Simulation summary

formula  symmetry  case  observed  method  remark  result
S₃Se₃Sn₂Ti  R3  -  -  r2SCAN+D3(BJ)  -  calculated E_g (direct) 0.747 eV
Ga₂Se₂Te  P1  biaxial ε_∥ = -2.4%, (001) plane  -  HSE06  -  calculated E_g (direct) 2.026 eV
C₁₂H₈AuN₅O₃  C2  biaxial ε_∥ = -1.5%, (001) plane  -  LDA  -  calculated E_g (direct) 1.014 eV
AlCu₄Ga₃O₈  P1  -  -  GW (G0W0 from HSE06)  -  calculated E_g (direct) 1.921 eV
BaCaSr2Zn2Bi4  Cm  +3% biaxial strain in the (001) plane  -  PBEsol  doubtful: the gap is so narrow that the bands may be crossed or inverted  calculated E_g (direct) 0.026 eV
F₄RbSb  C2  fixed CsSbF₄ cell  -  r2SCAN  -  calculated E_g (direct) 4.928 eV
Ba₂OTe  P4/nmm  -  optical gap = 3.0 eV (approximate value)  HLE17  -  calculated E_g (direct) 2.726 eV
MgHgTe2  Pmn21  +1.5% uniaxial strain along [010]  -  rSCAN  -  calculated E_g (direct) 0.914 eV
CdTiO3  Pnma  -1.6% uniaxial strain along [001]  unstrained CdTiO3 (Pnma): band gap = 2.8 eV (powder, diffuse reflectance)  evGW0@r2SCAN  -  calculated E_g (direct) 3.850 eV; median ħω of optical transitions 7.145 eV
monoclinic barium bismuth oxide  C2/m  external pressure of 12 GPa  -  PBEsol  doubtful: the gap is so narrow that the bands may be crossed or inverted  calculated E_g (direct) 1.010 eV
Al2S2Se  I41md  -  -  LC-ωPBE  -  calculated E_g (direct) 8.773 eV
Ca₂O₆ScTa  Fm3̄m  fixed Ca₂ScBiO₆ cell  -  HSE06  doubtful: two programs disagree under PBEsol  calculated E_g (direct) 4.659 eV
Sr2MgH6  P-3m1  -  -  LDA  -  calculated E_g (direct) 2.845 eV
BeCd₂SSe₂  Imm2  -  -  sX-LDA  -  calculated E_g (direct) 1.778 eV
Al2AsSb  Aem2  on the lattice of Ga2AsSb  -  PBE0  -  calculated E_g (direct) 2.339 eV
BiNbO4  I41/a  -  BiNbO4 (P-1): band gap = 3.36 eV (powder, diffuse reflectance)  HSE06  -  calculated E_g (direct) 4.372 eV; hole conductivity effective mass (directional harmonic mean) 1.172 m_0
Cd₃MgTe₄  P4̄m2  fixed MgZn₃Te₄ cell  -  HSE06  -  calculated E_g (direct) 2.505 eV; hole conductivity effective mass (directional harmonic mean) 0.288 m_0
N₂O₂Pt  R3̄m  -1.2% axial strain in the [11̄00] direction  -  rev-vdW-DF2  -  calculated E_g (direct) 2.111 eV
Ge₃Se₅Sn₃Te  P4mm  biaxial ε_∥ = -0.8%, (001) plane  -  GW (G0W0 from r2SCAN)  -  calculated E_g (direct) 0.442 eV
Cd₂GaLiS₄  I4̄2m  -  -  PBE0  -  calculated E_g (direct) 3.727 eV
Ag₃PS₄ (silver tetrathiophosphate)  I4̄2m  biaxial ε_∥ = -2%, (001) plane  unstrained Ag3PS4 (Pmn21): band gap = 2.43 eV (powder, diffuse reflectance)  evGW@r2SCAN  -  calculated E_g (direct) 2.746 eV
F₄K₂O₂Ru  C2/m  -  -  DD-r2SCANH  -  calculated E_g (direct) 5.623 eV
As₂Na₅Rb  Immm  biaxial ε_∥ = -0.5%, (010) plane  -  r2SCAN  -  calculated E_g (direct) 0.203 eV
HgMg₂Se₄Zn  Cm  -  -  HSE06  -  calculated E_g (direct) 1.979 eV